[the learned potential PET-MAD, at its own relaxed structure and not DFT's] Nb7Ge8 (space group C2): equilibrium volume predicted by a machine-learned interatomic potential = 16.72 A^3/atom, formation energy from a machine learning potential at its own optimized geometries = -0.244 eV atom⁻¹, energy relative to competing phases from a machine-learning potential at its own optimized geometries = 187 meV per atom
[the learned potential PET-MAD, at its own relaxed structure and not DFT's] PtTe (space group No. 166): equilibrium volume predicted by a machine-learned interatomic potential = 23.63 A^3/atom, formation energy from a machine learning potential at its own optimized geometries = -0.390 eV atom⁻¹, energy relative to competing phases from a machine-learning potential at its own optimized geometries = -24 meV per atom; vs experiment: volume = 22.65 Å³/atom (diffraction)
[the learned potential PET-MAD, at its own relaxed structure and not DFT's] Zn3Ge3N2 (space group No. 1): equilibrium volume predicted by a machine-learned interatomic potential = 15.21 A^3/atom, formation energy from a machine learning potential at its own optimized geometries = -0.049 eV atom⁻¹, energy relative to competing phases from a machine-learning potential at its own optimized geometries = 124 meV per atom
[the learned potential PET-MAD, at its own relaxed structure and not DFT's] Y2Ge3N4 (space group No. 84): equilibrium volume predicted by a machine-learned interatomic potential = 15.78 A^3/atom, formation energy from a machine learning potential at its own optimized geometries = -0.631 eV atom⁻¹, energy relative to competing phases from a machine-learning potential at its own optimized geometries = 309 meV per atom
[the learned potential PET-MAD, at its own relaxed structure and not DFT's] Sn16Ge (space group No. 227): equilibrium volume predicted by a machine-learned interatomic potential = 39.89 A^3/atom, formation energy from a machine learning potential at its own optimized geometries = 0.056 eV atom⁻¹, energy relative to competing phases from a machine-learning potential at its own optimized geometries = 56 meV per atom
[the learned potential PET-MAD, at its own relaxed structure and not DFT's] Ba2Sr2BeO5 (space group No. 12): equilibrium volume predicted by a machine-learned interatomic potential = 16.38 A^3/atom, formation energy from a machine learning potential at its own optimized geometries = -2.892 eV atom⁻¹, energy relative to competing phases from a machine-learning potential at its own optimized geometries = 52 meV per atom
[the learned potential PET-OMATPES, at its own relaxed structure and not DFT's] Ni3Ge2 (space group No. 11): equilibrium volume predicted by a machine-learned interatomic potential = 12.36 A^3/atom, formation energy from a machine learning potential at its own optimized geometries = -0.244 eV atom⁻¹, energy relative to competing phases from a machine-learning potential at its own optimized geometries = 24 meV per atom
[the learned potential PET-MAD, at its own relaxed structure and not DFT's] HfO2 (hafnium(IV) oxide) (space group No. 11): equilibrium volume predicted by a machine-learned interatomic potential = 11.59 A^3/atom, formation energy from a machine learning potential at its own optimized geometries = -3.782 eV atom⁻¹, energy relative to competing phases from a machine-learning potential at its own optimized geometries = 27 meV per atom; vs experiment: HfO2 (P21/c): volume = 11.53 Å³/atom (diffraction); HfO2 (monoclinic, P21/c): formation enthalpy = -1144.7 kJ/mol (298 K)
[the learned potential PET-OMATPES, at its own relaxed structure and not DFT's] Ni3AlAs2 (space group No. 164): equilibrium volume predicted by a machine-learned interatomic potential = 13.61 A^3/atom, formation energy from a machine learning potential at its own optimized geometries = -0.308 eV atom⁻¹, energy relative to competing phases from a machine-learning potential at its own optimized geometries = 122 meV per atom
[the learned potential PET-MAD, at its own relaxed structure and not DFT's] BaMg2 (space group No. 191): equilibrium volume predicted by a machine-learned interatomic potential = 36.57 A^3/atom, formation energy from a machine learning potential at its own optimized geometries = -0.015 eV atom⁻¹, energy relative to competing phases from a machine-learning potential at its own optimized geometries = 117 meV per atom; vs experiment: BaMg2 (P63/mmc): volume = 34.16 Å³/atom (diffraction); BaMg2 (β): formation enthalpy = -6.3 kJ/mol, or -0.0218 eV/atom
[the learned potential PET-OMATPES, at its own relaxed structure and not DFT's] MgPdV2O6 (space group No. 12): equilibrium volume predicted by a machine-learned interatomic potential = 12.55 A^3/atom, formation energy from a machine learning potential at its own optimized geometries = -2.298 eV atom⁻¹, energy relative to competing phases from a machine-learning potential at its own optimized geometries = 48 meV per atom
[the learned potential PET-MAD, at its own relaxed structure and not DFT's] Bi2O3 (bismuth sesquioxide) (space group No. 11): equilibrium volume predicted by a machine-learned interatomic potential = 19.67 A^3/atom, formation energy from a machine learning potential at its own optimized geometries = -1.209 eV atom⁻¹, energy relative to competing phases from a machine-learning potential at its own optimized geometries = 74 meV per atom; vs experiment: Bi2O3 (P-421c): volume = 16.91 Å³/atom (diffraction); Bi2O3 (P21/c): formation enthalpy = -138 kcal/mol (298 K)
[the learned potential PET-MAD, at its own relaxed structure and not DFT's] GeNb2O5 (space group P-1): equilibrium volume predicted by a machine-learned interatomic potential = 15.22 A^3/atom, formation energy from a machine learning potential at its own optimized geometries = -2.413 eV atom⁻¹, energy relative to competing phases from a machine-learning potential at its own optimized geometries = 108 meV per atom
[the learned potential PET-MAD, at its own relaxed structure and not DFT's] InGeTe2 (space group No. 164): equilibrium volume predicted by a machine-learned interatomic potential = 31.33 A^3/atom, formation energy from a machine learning potential at its own optimized geometries = -0.227 eV atom⁻¹, energy relative to competing phases from a machine-learning potential at its own optimized geometries = 86 meV per atom
[the learned potential PET-MAD, at its own relaxed structure and not DFT's] LaBiZnO4 (space group No. 2): equilibrium volume predicted by a machine-learned interatomic potential = 14.73 A^3/atom, formation energy from a machine learning potential at its own optimized geometries = -2.197 eV atom⁻¹, energy relative to competing phases from a machine-learning potential at its own optimized geometries = 96 meV per atom
[the learned potential PET-MAD, at its own relaxed structure and not DFT's] HfTaN3 (space group C2/m): equilibrium volume predicted by a machine-learned interatomic potential = 13.40 A^3/atom, formation energy from a machine learning potential at its own optimized geometries = -1.494 eV atom⁻¹, energy relative to competing phases from a machine-learning potential at its own optimized geometries = 69 meV per atom